Computed values

Experiment gives unstrained BaTiO3 (tetragonal, P4mm) a smallest direct gap of 3.13 eV (single crystal, 298 K, from k^2 extrapolation, optical absorption edge). With GW (G₀W₀@PBE), we obtain for rhombohedral BaTiO3 in R3m (-0.5% uniaxial strain along [0001]) a computed lowest direct bandgap of 4.677 eV.
Calculations on Ba3BPO7 in P63mc, No. 186 (ε_[0001] = -0.75%, uniaxial) with DFT-r2SCAN yield a computed lowest direct bandgap of 3.885 eV.
With PBE+D3(BJ), we obtain for MgGeO2 in Pm, No. 6 a computed lowest direct bandgap of 1.517 eV.
With DFT-r2SCAN, we obtain for Lu3NTe3 in P-62m, No. 189 a computed lowest direct bandgap of 0.833 eV.
Calculations on GeSiO4 in F-43m, No. 216 (lattice parameters set to ZrSiO4 values) with GW (G₀W₀@PBE) yield a computed lowest direct bandgap of 3.849 eV.
With PW91, we obtain for KBiHf2O6 in Amm2, No. 38 a computed lowest direct bandgap of 3.829 eV.
Calculations on Sn2HfGeN4 in Cm, No. 8 (ε_[100] = +0.75%, uniaxial) with DFT-PBE yield a computed lowest direct bandgap of 1.732 eV.
Calculations on CsRbFCl in P4/mmm with GW (G₀W₀@PBEsol) yield a computed lowest direct bandgap of 7.484 eV.
Calculations on Sn2GeSiO8 in I-4 with r2SCAN+rVV10 yield a computed lowest direct bandgap of 2.338 eV.
Calculations on InGa3P4 in R3m, No. 160 with r2SCAN+rVV10 yield a computed lowest direct bandgap of 1.287 eV.
As measured, unstrained ZnO (wurtzite, P63mc) has a band gap of 3.44 eV (direct, low temperature). Calculations on ZnO (ε_[1-100] = -1%, uniaxial) with HSE06@PBE yield a computed lowest direct bandgap of 2.662 eV.
Calculations on Mg3ZnO4 in Pm-3m, No. 221 (ε_biax = +1% in the (001) plane) with DFT-PBE yield a computed lowest direct bandgap of 3.064 eV.
With PBE0, we obtain for Ge2HfN4 in P21/m a computed lowest direct bandgap of 3.619 eV.
With PBE0@PBE, we obtain for SnMgO2 in P4mm, No. 99 (external pressure of 4 GPa) a computed lowest direct bandgap of 3.422 eV.
Calculations on Zn2InAlO5 in P63/mmc with HSE06@PBE yield a computed lowest direct bandgap of 3.502 eV.
Calculations on tetragonal ZrOS in P4/nmm, No. 129 (ε_[110] = +2%, uniaxial) with GW (G₀W₀@PBE) yield a computed lowest direct bandgap of 1.585 eV.
Calculations on Ge3Si3N8 in Pm, No. 6 with DFT (LDA) yield a computed lowest direct bandgap of 3.495 eV.
With DFT-PBEsol, we obtain for Ge2STe in Cm, No. 8 (ε_[100] = +1.2%, uniaxial) a computed lowest direct bandgap of 0.418 eV.
With DFT-HSE06, we obtain for double perovskite Ba2ScNbO6 a computed lowest direct bandgap of 4.133 eV.
Experimentally, unstrained CdIn2Se4 (pseudocubic, P-42m) has a smallest direct gap of 1.72 eV (300 K, optical). With GLLB-SC, we obtain for alpha-CdIn2Se4 ([110]–[001] shear strain: +4.5%) a computed lowest direct bandgap of 1.764 eV.
Calculations on Y3Sc2InN6 in Pm, No. 6 ([100]–[010] shear strain: +1.8%) with DFT-PBE yield a computed lowest direct bandgap of 0.531 eV.
With r2SCAN+rVV10, we obtain for AlBN2 in Pmm2, No. 25 (external pressure of 6 GPa) a computed lowest direct bandgap of 3.455 eV.
Calculations on MoSeTe in P63mc, No. 186 (+1.5% (0001) biaxial strain, out-of-plane dimension fixed) with HSE06@PBE yield a computed lowest direct bandgap of 1.636 eV.
In the lab, unstrained LaScO3 (Pnma) shows a band gap of 6.0 eV (onset of optical conductivity). With DFT-PBE, we obtain for orthorhombic LaScO3 (ε_biax = +1% in the (001) plane) a computed lowest direct bandgap of 4.004 eV.
With r2SCAN+rVV10, we obtain for Ge2As2Te5 in P-3m1, No. 164 a computed lowest direct bandgap of 0.441 eV.
Calculations on Ge6SSe3Te2 in C2/m, No. 12 with DFT-HSE06 yield a computed lowest direct bandgap of 0.251 eV.
Calculations on ZrSiO4 in Cmmm with PW91 yield a computed lowest direct bandgap of 1.414 eV.
Calculations on BaSi6N8 in Imm2, No. 44 ([001]–[010] shear strain: +1.8%) with HSE06@PBE yield a computed lowest direct bandgap of 5.003 eV.
Measurements on InGaP2 (R3m) find a band gap of 1.8 eV (spontaneously ordered sample, approximate value). With DFT-PBEsol, we obtain for CuPt-ordered InGaP2 in R3m, No. 160 a computed lowest direct bandgap of 0.659 eV.
Calculations on a nanosheet of SnBiSbTe4 (in-plane strain: -3%, biaxial) with GLLB-SC yield a computed lowest direct bandgap of 1.373 eV.
Calculations on InAlAsSb in Pmm2, No. 25 with r2SCAN+D3(BJ) yield a computed lowest direct bandgap of 0.623 eV.
In the lab, NaI (Fm-3m) shows a band gap of 5.8 eV. With GW (G₀W₀@PBE), we obtain for NaI in Fm-3m, No. 225 a computed lowest direct bandgap of 5.481 eV.